Computed values

formula & space group & case & functional & remark & energy of formation [eV/atom] & measured \\
\hline
TiCo6Ge3Si3 & P6mm & - & PET-OMat-S (machine-learned potential) & - & -0.41 & - \\
ordered In0.125Ga0.875P0.625As0.375 & Cm & - & SCAN & doubtful: it includes the strain energy of another functional's geometry & -0.40 & - \\
Pd9In2Sn & P-3m1 & - & RPBE & doubtful: it includes the strain energy of another functional's geometry & -0.41 & - \\
PtPdNi4 & R-3m & - & RPBE & doubtful: it includes the strain energy of another functional's geometry & 0.30 & - \\
BaMnZn2 & P4/mmm & spins ferromagnetic & DFT-PBE & - & 0.15 & - \\
WS3 & P-421m & - & PET-MAD-S 1.6 (machine-learned potential) & doubtful & -0.31 & - \\
Mn3Si & Fm-3m & - & SevenNet-l3i5 (machine-learned potential) & - & -0.36 & formation enthalpy -0.2863 eV/atom (cubic, 298 K) \\
Pb2CGe & R3m & - & PET-OMat-S (machine-learned potential) & - & 0.98 & - \\
CoPtB & Ima2 & - & PET-OMat-S (machine-learned potential) & - & -0.09 & - \\
SbB2N3 & R-3c & - & DFT (LDA) & doubtful: it includes the strain energy of another functional's geometry & -0.40 & - \\
Hf5CoSn3 & P6_3/mcm & - & DFT-PBEsol & - & -0.47 & - \\
Zn6SSe5 & Cm & - & DFT-PBE & - & -0.72 & - \\
talmessite (Ca2MgH4As2O10) & - & - & DFT-r2SCAN & doubtful: it includes the strain energy of another functional's geometry & -2.04 & - \\
Cr2Fe2V2Si5 & Ibam & - & DFT-PBE & - & -0.44 & - \\
HfSi3C4 & P3m1 & - & DFT-PBE & - & -0.16 & - \\
Bi2O2Se & I4/mmm & - & DFT (LDA) & - & -0.98 & formation enthalpy -438 kJ/mol (give or take 0.035, at 298 K, from decomposition pressures) \\
CaCdAsBr & P-6m2 & - & MACE-MPA-0 (machine-learned potential) & - & -0.97 & - \\
KTa3O8 & Pmmn & - & DFT-PBE & doubtful: it includes the strain energy of another functional's geometry & -2.87 & - \\
HfNiGe & F-43m & - & DFT-PBEsol & - & -0.80 & - \\
ordered Sc0.4In0.4Ga0.2N & Cm & - & MS2 & doubtful: it includes the strain energy of another functional's geometry & -0.73 & - \\
Au2AgSn & P-6m2 & - & DFT-r2SCAN & - & 0.00 & - \\
cubic GdNiSb & - & - & PET-OMat-S (machine-learned potential) & - & -0.88 & - \\
RbSn2PCl6 & P4/mmm & - & DFT-PBE & doubtful: it includes the strain energy of another functional's geometry & -0.60 & - \\
In2GaPAs2 & I-4m2 & - & DFT-PBE & - & -0.26 & - \\
In3ScO6 & R-3 & R-3 order with 12% unlike pairs & SevenNet-0 (machine-learned potential) & - & -2.08 & - \\
BiSbTe4 & P-6m2 & - & PET-OMat-S (machine-learned potential) & doubtful: it includes the strain energy of another functional's geometry & 0.07 & - \\
V3NiSi4 & R3 & - & PET-OMat-S (machine-learned potential) & - & -0.43 & - \\
orthorhombic ZnSnN2 & Pna2_1 & - & revPBE+D3(BJ) & - & -0.13 & - \\
PbSnBr6 & R3 & - & PBEsol+D3(BJ) & - & -1.03 & - \\
gamma-TiCu & P4/nmm & - & DFT-PBEsol & - & -0.14 & formation enthalpy -19.2 kJ/mol (powder, high-temperature calorimetry) \\
Au2BiS3 & P2_1/c & - & PET-OMat-S (machine-learned potential) & - & -0.18 & - \\
Sb2Se8I & I422 & - & DFT-PBE & - & 0.05 & - \\